First-principles data

Task: estimate the hybrid DFT (HSE06) result for Cu2CdSiSSe3 (space group Cm).
Answer: computed smallest direct gap 1.696 eV

Q: What does hybrid DFT (HSE06) give for Cd2Ge2As3P (space group C2)?
A: The computed smallest direct gap is 0.761 eV.

Task: estimate the hybrid DFT (HSE06) result for SnPbCd2Br4I4 (space group P-1).
Answer: computed smallest direct gap 3.241 eV and hole mass (harmonic mean over directions) 1.089 m_e

Task: estimate the HSE06+D3(BJ) result for ScPS4 (space group P-1).
Answer: computed smallest direct gap 2.933 eV

Q: What does DD-RSH-CAM give for double perovskite LiLa2TaO6 (+3.6% shear deformation between [100] and [010])?
A: The computed smallest direct gap is 6.962 eV.

Task: estimate the hybrid DFT (HSE06) result for the strontium silver sulfide SrAg2S2 (space group I4_1/amd).
Answer: computed smallest direct gap 3.103 eV

Task: estimate the hybrid DFT (HSE06) result for Pb3SnTeSSe2 (space group C2/m).
Answer: computed smallest direct gap 0.584 eV

Q: What does r2SCAN+D4+SOC give for C2As2O6S2 (space group C2/c) (6 GPa)?
A: The computed smallest direct gap is 2.044 eV.

Q: What does hybrid DFT (HSE06) give for Y2O2Te (space group I4/mmm) (same cell size and shape as U2O2Te)?
A: The computed smallest direct gap is 3.130 eV.

Task: estimate the r2SCAN+D3(BJ) result for the tungsten molybdenum sulfide W3MoS8 (space group Imm2).
Answer: computed smallest direct gap 1.712 eV
When Mo0.25W0.75S2 (alloy, P63/mmc) is measured, the band gap is 2.27 eV (1 layer, 300 K, scanning tunnelling spectroscopy).

Q: What does B3LYP give for the rubidium calcium lead bromide Rb2CaPbBr6 (space group Fm-3m)?
A: The computed smallest direct gap is 4.998 eV.

Task: estimate the GW (G0W0@PBE) result for C26H28N4O2 (space group P21/c).
Answer: computed smallest direct gap 3.413 eV

Task: estimate the B3LYP result for the scandium tantalum oxide ScTaO4 (space group Cmmm).
Answer: computed smallest direct gap 4.133 eV

Task: estimate the r2SCANh result for K2SnSeTe (space group P2_1/m) (+2.25% strain along [010], no Poisson relaxation).
Answer: computed smallest direct gap 1.676 eV

Q: What does HSE06+D3(BJ) give for SeO2 (space group I4_1/amd)?
A: The computed smallest direct gap is 1.008 eV.

Q: What does PBEsol+D3 give for InAl5As5Sb (space group Cm) (uniaxial strain ε = +1.6% along [010])?
A: The computed smallest direct gap is 1.106 eV.